Computed values

compound; symmetry; system; method; remark; result; expt.
orthorhombic ordered Hf₀.₅Zr₀.₅Ta₀.₅Nb₀.₅O₄; #35; +3% [100] uniaxial strain; revPBE; doubtful; density of states within about 0.4 eV of the Fermi energy 0.491 states/eV per atom; -
WC-type NbN; -; -; WC; -; density of states within about 0.2 eV of the Fermi energy 0.116 states/eV per atom; -
tetragonal Pd₃Pt₂Co₃; #99; -; WC; -; magnetic moment 0.9 μ_B/atom; -
hexagonal AlN; #187; -; LDA; -; volume per atom 11 Å3/atom; AlN (P63mc): volume = 10.43 Å³/atom (diffraction)
hexagonal AlB₅N₃P₃; #187; -; LDA; -; electron effective mass 0.33 m₀; -
antiperovskite Co₃MgC; #221; -; PBE; -; ΔEf -0.1 eV per atom; -
diamond cubic Sn; -; -; PW91; -; K0 37 GPa; bulk modulus = 42.6 GPa (α (diamond cubic))
trigonal MgBr₂; #164; fixed MgCl₂ cell; PBE+D3(BJ); -; "lowest zone-centre optic mode frequency (negative when imaginary) 114.4 cm^-1; direction-averaged optical dielectric constant 3.946"; -